At the PET-OMAD-S (machine-learned potential) level, tetragonal SnCdSe<sub>2</sub> (P4/mmm, #123) (+2.4% [001] uniaxial strain) shows a volume per atom of 24 Å³/atom.

At the GGA-PBEsol level, tetragonal V<sub>2</sub>O<sub>2</sub>Te (I4<sub>1</sub>md, #109) (at 10 GPa) shows a magnetic moment per atom of 0.0 μB/atom.

As measured, unstrained Te (trigonal, P3121) has a density of 6.2 g/cm³ (298 K). According to GGA-PBEsol, cubic Te (Pm-3m, #221) (-0.75% (110) biaxial strain) has a D<sub>calc</sub> of 6.821 g/cm3, a ⟨d<sub>NN</sub>⟩ of 3.128 angstrom, a smallest first-neighbour distance of tellurium of 3.128 angstrom, a longest center-to-vertex distance in the Te coordination polyhedron of 3.152 angstrom and a strain along the (110) plane normal of 0.770 %.

According to GGA-PBE, orthorhombic Ba<sub>2</sub>SnS<sub>4</sub> (Ama2, #40) has a ΔH<sub>f</sub> of -1.5 eV atom⁻¹.

According to WC, tetragonal Ba<sub>2</sub>TiRuO<sub>6</sub> (P4/mmm, #123) has an electronic DOS in a window of about ±0.2 eV centered on the Fermi energy of 0.367 states/eV per atom, a near-E<sub>F</sub> spin polarization of 18.17 % and a max. atomic spin moment m<sub>s</sub> of 0.491 μ_B.

As measured, LaFeO3 (orthorhombic perovskite, Pbnm setting, Pnma) has a density of 6.656 g/cm³ (X-ray density). According to GGA-PBE, cubic perovskite LaFeO<sub>3</sub> has a D<sub>calc</sub> of 6.899 g/cm3, a ⟨d<sub>NN</sub>⟩ of 2.101 angstrom, an a of 3.880 angstrom and an avg. NN distance at the Fe site (6 neighbors) of 1.940 angstrom.

In the lab, Cs2PdC2 (P-3m1) shows a = 5.633 Å (X-ray powder diffraction). According to GGA-PBE, trigonal Cs<sub>2</sub>PdC<sub>2</sub> (P-3m1, #164) has an a of 5.740 angstrom, a length of lattice vector c of 5.307 angstrom, a D<sub>calc</sub> of 4.345 g/cm3, a ⟨d<sub>NN</sub>⟩ of 2.257 angstrom, a smallest first-neighbour distance of palladium of 2.018 angstrom and a longest center-to-vertex distance in the Pd coordination polyhedron of 2.018 angstrom.

At the MACE-MPA-0 (machine-learned potential) level, Pb5OS4 (I4/mmm) shows a compression modulus of 48 GPa.

At the GFN1-xTB (tight binding) level, WMo₂ReS₈ (tungsten molybdenum rhenium sulfide) (P-6m2) (remark: doubtful: it relaxed to a cell whose proportions differ from the given one's by over 8%) shows a lowest zone-center optical phonon frequency (negative if imaginary) of 12.02 cm-1.

At the SCAN level, CoFe (P-6m2) (remark: doubtful: it includes the strain energy of another functional's geometry) shows a ΔH<sub>f</sub> of 0.5 eV atom⁻¹.

According to GGA-PBE, orthorhombic Na<sub>3</sub>MnTlIn (C222<sub>1</sub>, #20) has an a of 7.572 angstrom, a cell length b of 15.71 angstrom and a length of lattice vector c of 11.25 angstrom.

According to GGA-PBE, B2 TiCu (Pm-3m, #221) has a magnetic moment per atom of 0.4 μB/atom.

As measured, MnSi (P213) has an ordered moment of 0.4 μB (B20, for Mn, approximate, helical ordered state). According to GGA-PBEsol, B20 MnSi has an electronic DOS in a window of about ±0.2 eV centered on the Fermi energy of 0.660 states/eV per atom, a near-E<sub>F</sub> spin polarization of -47.25 % and a max. atomic spin moment m<sub>s</sub> of 1.021 μ_B.

At the LDA level, hexagonal Fe<sub>3</sub>TlTe<sub>3</sub> (P6<sub>3</sub>/m, #176) (+1.6% [0001] uniaxial strain) shows a magnetic moment per atom of 0.9 μB/atom.

According to PET-OMat-S (machine-learned potential), NiAs-type TiSb (P63/mmc) (remark: without LO-TO splitting) has a highest phonon wavenumber at q = 0 (without LO–TO splitting) of 237 cm-1.

According to LDA, trigonal ordered Sn<sub>0.25</sub>Si<sub>0.75</sub> (P3m1, #156) has a volume per atom of 23 Å³/atom.

In the lab, AuTe2Cl (Cmcm) shows a = 4.02, b = 11.867, c = 8.773 Å (diffraction, on the paper's own axes). According to GGA-PBE, orthorhombic AuTe₂Cl (Cmcm, #63) (under an applied pressure of 1.5 GPa) has an a of 4.089 angstrom, a cell length b of 12.13 angstrom, a length of lattice vector c of 8.699 angstrom, a D<sub>calc</sub> of 7.504 g/cm3, a ⟨d<sub>NN</sub>⟩ of 2.802 angstrom and a smallest first-neighbour distance of tellurium of 2.705 angstrom.

According to r²SCAN, tetragonal Sc<sub>2</sub>InN<sub>3</sub> (I4/mmm, #139) (+0.75% [110] uniaxial strain) has an elastic strain energy of 0.537 meV/atom and a tension-positive uniaxial stress of 2.120 GPa.

At the GGA-PBEsol level, AlTaN2O (C2/m) (+2.4% biaxial strain in the (001) plane, other dimensions held) shows a conduction-band effective mass of 0.48 m_e.

According to MACE-MPA-0 (machine-learned potential), trigonal LaLuAl<sub>2</sub>O<sub>6</sub> (P-3m1, #164) has a ΔH<sub>f</sub> of -3.3 eV atom⁻¹.

According to PET-OMat-S (machine-learned potential), rhombohedral La<sub>2</sub>ScAlO<sub>6</sub> (R-3, #148) has a volume per atom of 12 Å³/atom.

According to MACE-MPA-0 (machine-learned potential), monoclinic ordered Ge<sub>0.75</sub>Si<sub>1.25</sub>C (Pm, #6) (remark: doubtful: it relaxed to a cell whose proportions differ from the given one's by over 8%) has a lowest zone-center optical phonon frequency (negative if imaginary) of 80.23 cm-1.

At the GGA-PBE level, cubic FeCoNi<sub>2</sub> (F-43m, #216) (at 9 GPa) shows a magnetic moment per atom of 1.4 μB/atom.

At the HSE06@PBE level, alpha-quartz-type GaAsO<sub>4</sub> shows a calculated band gap E<sub>g</sub> of 5.1 eV.